Simulation summary

With r2SCAN+D4, we obtain for hexagonal Mn5Si3 a net magnetization of 1.74 μB per atom.
With revPBE, we obtain for delafossite copper indium oxide a mean atomic volume of 14.6 Å3/atom. Experiment gives it a volume of 13.60 Å³/atom (diffraction).
Calculations on dysprosium orthoferrite in Pnma with r2SCAN0 (remark: 4f levels left out) yield a calculated band gap of 5.13 eV. In experiments on DyFeO3 (Pnma), the band gap is 2.1 eV (nanostructure).
Calculations on ilmenite iron(II) titanate in R-3 (lattice parameters and atomic positions from r2SCAN+U) with LC-ωPBE yield a calculated band gap of 8.24 eV.
With r2SCANh, we obtain for Sr2(VO)3(SeO3)5 in Pnma a calculated band gap of 3.26 eV.
Calculations on X2 phase YSO (r²SCAN-relaxed geometry) with r2SCAN with independent particles and HSE06's gap, at 589 nm yield a refractive index (RI) of 1.80 and a double refraction of 0.0249. In the lab, it shows a refractive index of 1.8 (monoclinic C, single crystal).
Calculations on cubic Laves phase NbCo2 with PBE0 (remark: in its own antiferromagnetic order) yield a net magnetization of 0.00 μB per atom.
Calculations on Cu2ZnSiS4 in Pmn21 with DFT-PBE yield a mean atomic volume of 18.4 Å3/atom. Measurements on it find a volume of 18.26 Å³/atom (296 K, diffraction).
Calculations on Na2Ti2Sb2O in I4/mmm with vdW-DF-cx yield a cell parameter a of 4.105 Å and a length of lattice vector c of 16.725 Å. When it is measured, a = 4.153, c = 16.56 Å (diffraction).
With vdW-DF-cx, we obtain for europium oxysulfate in C2/c an E_form of -2.49 eV/atom.
Calculations on Laves phase RbBi2 with revPBE+D3 yield a longitudinal velocity of sound of 2.45 km s⁻¹, a transverse sound speed cT of 1.20 km s⁻¹ and a Debye temp. of 122 K. Experiment gives it a Debye temperature of 127 K (single crystal, calorimetric, low-temperature specific heat).
With HSE06+D3, we obtain for sperrylite (platinum diarsenide) a single-crystal elastic constant C33 of 384 GPa, a single-crystal elastic constant C44 of 90.5 GPa and a single-crystal elastic constant C66 of 90.5 GPa.